Calculated properties

With HSE06, we obtain for HgZn<sub>3</sub>STe<sub>3</sub> in P3m1 a calculated energy gap of 0.53 eV.
With HSEsol, we obtain for Ge2Bi2Te5 in R3m a calculated energy gap of 0.43 eV.
Calculations on hafnium monoboride (HfB) in Cmcm (lattice fixed to that of NbB) with WC yield a calculated energy gap of 0.00 eV. Measurements on unstrained HfB (cubic, Fm-3m) find a band gap of 0 eV (a metal, no gap).
Calculations on V2Co3Ni in Cmmm (at 10 GPa) with r2SCAN+rVV10 yield a calculated energy gap of 0.00 eV.
With optB86b-vdW, we obtain for Ba<sub>2</sub>Ag<sub>6</sub>SnPb in Amm2 a calculated energy gap of 0.00 eV.
With HSE06, we obtain for PdCu<sub>2</sub>Sn<sub>4</sub> in R-3m a calculated energy gap of 0.00 eV.
Calculations on tetragonal scheelite lutetium orthoniobate with HSE06 yield a calculated energy gap of 5.49 eV.
With RS-DDH, we obtain for Li2CdSnS4 in I-42m (-1.5% biaxial strain in the (001) plane) a calculated energy gap of 3.50 eV. Experiment gives unstrained Li2CdSnS4 (orthorhombic, Pmn21) a band gap of 3.26 eV.
With evGW0@PBEsol, we obtain for calcium metagermanate perovskite in Pnma (-2.25% biaxial strain in (100), no Poisson relaxation) a calculated energy gap of 5.08 eV.
With vdW-DF-C09, we obtain for AgGaGeSe4 in I-4 (+2.4% uniaxial strain along [100]) a calculated energy gap of 0.88 eV. In the lab, unstrained Ag0.5Ga0.5Ge0.5Se2 (alloy, I-42d) shows a band gap of 1.85 eV (optical absorption).
Calculations on Cs<sub>2</sub>Na<sub>3</sub>LiBiAs in Pm with PBEsol (remark: doubtful: the gap is so narrow that the bands may be crossed or inverted) yield a calculated energy gap of 0.09 eV.
Calculations on Mo<sub>6</sub>N in P-31m with HSE06 yield a calculated energy gap of 0.00 eV.